Computed values

Crystal  Space group  Case  Theory  Remark  Result  measured
orthorhombic gallium orthoarsenate  Pnma, no. 62  -  HSE06  -  formation energy -1.53 eV/atom  GaAsO4 (P3121): formation enthalpy -240.6 kcal/mol (298 K)
MgB  R-3m  (10-10) surface, another cut  r²SCAN  -  surface energy 1.69 J/m2  -
trigonal W₇In₈Se₁₅S₇  P3̄, no. 147  -  r²SCAN  -  shear modulus 16 GPa; Young's modulus 39 GPa  -
LiMg31O32  Pm-3m  -  r²SCAN  -  formation energy -2.91 eV/atom  -
tetragonal La₄O₅Te  I4̄m2, no. 119  (101) surface  r²SCAN  -  surface energy 0.72 J/m2  -
orthorhombic Ta₂SrBaO₇  Immm, no. 71  -  HSE06  -  volume 14.4 Å³/atom  volume 14.35 Å³/atom (diffraction)
orthorhombic InSr₄  Pbcm, no. 57  -  r²SCAN  -  density 3.21 g/cm³; energy above competing phases 55 meV/atom; cohesive energy 2.14 eV/atom; states at Fermi level 0.57 per eV per atom  -
LaPd3Si  P4mm  -  r²SCAN  -  net magnetic moment 0.00 μB/atom  -
triclinic RuIn₁₄LiO₂₄  P1̄, no. 2  -  r²SCAN  -  bulk modulus 152 GPa  -
cubic Sn₃PbPt₂  Pn3̄m, no. 224  -  r²SCAN  -  net magnetic moment 0.00 μB/atom  -
Zr3O3N2  P-1  (010) surface  GGA-PBEsol  -  surface energy 1.22 J/m2  -
MgGeSb2  I-42d  -  HSE06  -  computed band gap 1.00 eV  -
orthorhombic InMoNb₃B₄  Immm, no. 71  -  r2SCAN+rVV10  -  density 7.77 g/cm³; energy above competing phases 40 meV/atom; cohesive energy 6.68 eV/atom; states at Fermi level 0.35 per eV per atom  -
MgInAsTe  R3m  -  r²SCAN  -  volume 30.9 Å³/atom  -
Ag7Al7TcHF32  P1  -  r²SCAN  the magnetic order is undecided  net magnetic moment 0.04 μB/atom  -
cubic manganese arsenide  Fm3̄m, no. 225  (100) surface  r²SCAN  -  surface energy 0.56 J/m2  -